A-type Y2O3 (P-3m1)
functional: GW (G0W0@PBE)
computed bandgap energy: 5.8 eV
experimental value: Y2O3 (Ia-3): band gap = 5.5 eV

BaSnO2 (No. 99), -2.25% biaxial strain in the (001) plane
functional: GW (G0W0@PBE)
computed bandgap energy: 1.8 eV

Pb3Si4C3Ge4 (No. 160), on the lattice of Sn3Si4C3Ge4
functional: r²SCAN
computed bandgap energy: 0.0 eV

α-SnO (P4/nmm), +2.4% biaxial strain in the (001) plane
functional: DFT-LDA
computed bandgap energy: 0.4 eV
experimental value: unstrained SnO (P4/nmm): band gap = 0.7 eV (indirect, optical absorption)

B2NP (No. 8), +1.2% uniaxial strain along [001]
functional: GFN1-xTB (tight binding)
computed bandgap energy: 0.0 eV

Ga4PAs3 (No. 160), -1.5% uniaxial strain along [0001]
functional: LAK
computed bandgap energy: 1.4 eV
experimental value: Ga4PAs3 (alloy, F-43m): band gap = 1.72 eV (film, photoluminescence)

LaYHf2O7 (No. 74), -0.5% biaxial strain in the (100) plane
functional: PBE0@PBE
computed bandgap energy: 6.2 eV

Ge7SeTe6 (No. 146)
functional: HSE06@PBE
computed bandgap energy: 0.8 eV